Calculated properties

compound; space group; case; functional; remark; result; experiment
B1 zinc sulfide; -; started as rocksalt; r2SCAN; -; "theoretical density 4.985 g/cm3; ⟨dNN⟩ 2.532 Å; unit cell dimension a 5.064 Å; shortest Zn–X distance (X any atom) 2.532 Å"; ZnS (wurtzite, P63mc): density 4 g/cm³
NaCrHfTe₄; Cm; spins ferromagnetic; HSE06; doubtful: it includes the strain energy of another functional's geometry; E_form -0.86 eV per atom; -
ordered Li₄Sn₀.₅Si₀.₅O₄; Amm2; -; HSE06; -; calculated smallest valence-to-conduction band gap at the same k-point 5.299 eV; -
Mn4SnC2As; P-6m2; -; PBEsol; not the ground state; "G_Hill 82.27 GPa; VRH-averaged elastic modulus E 215.4 GPa; elastic modulus C11 304.4 GPa; elastic modulus C12 135.4 GPa; elastic modulus C13 135.1 GPa; elastic modulus C33 276.4 GPa"; -
CaCu₄In₂Sn; R3̄m; -; SOGGA; -; density of states within about 0.2 eV of the Fermi energy 0.391 states/eV per atom; -
FeRhO₄; Imm2; -; PBEsol; -; "density of states within about 0.4 eV of the Fermi energy 0.559 states/eV per atom; maximum local spin moment 1.287 Bohr magnetons"; -
bismuth tungstate; C2/m; -1.5% uniaxial strain along [010]; r2SCAN; -; "hole effective mass (harmonic mean over directions) 2.042 m₀; energy relative to the unstrained structure 3.073 meV/atom; tension-positive uniaxial stress -4.613 GPa"; -
Pt3In2; P63/mmc; -; PBEsol; -; calculated band gap 0.00 eV; band gap 0 eV (a metal, no gap)